DFT results

MgZr2In3 (131) surface (Cmmm); r2SCAN; E_vac − EF 4.2 eV
L12 ZrAl3 (111) surface (Pm-3m); r2SCAN; E_vac − EF 4.4 eV [experimental value: ZrAl3 (phase not stated): work function = 3.31 eV (1400 K, approximate)]
Ir2Si (112) surface (Pnma); LDA; E_vac − EF 5.2 eV
Cu11In9 (P2/m), (001) surface; r2SCAN; E_vac − EF 4.1 eV
Zr6NiBi2 (10-10) surface (P-62m), NM calculation; r2SCAN; E_vac − EF 3.9 eV
Zr6CO2 (10-10) surface (P-31m); r2SCAN; E_vac − EF 3.1 eV
Zr5Te4 (I4/m), (210) surface; r2SCAN; E_vac − EF 3.5 eV
Sc4Pd3In (211) surface (Im-3m); r2SCAN; E_vac − EF 3.5 eV
Sc3TaN4 (201) surface (Cmmm); r²SCAN+rVV10; E_vac − EF 2.2 eV
Mg6Pt (111) surface (Cmcm); r2SCAN; E_vac − EF 3.8 eV
half-Heusler LuPtSb (100) surface (F-43m); r²SCAN+rVV10; E_vac − EF 3.9 eV
fcc Ir (111) surface (Fm-3m); r2SCAN; E_vac − EF 5.5 eV [experimental value: work function = 5.76 eV (fcc, (111) face, listed as experimental)]
Y4Se3S (01-15) surface (R-3m); r2SCAN; E_vac − EF 2.9 eV
Nb6AlSb (Pm-3), (211) surface; r2SCAN; E_vac − EF 3.8 eV
Sc2ZrN2 (103) surface (Immm); r2SCAN; E_vac − EF 2.8 eV
Fe3GaSi2 (20-21) surface (P6/mmm); r2SCAN; E_vac − EF 4.6 eV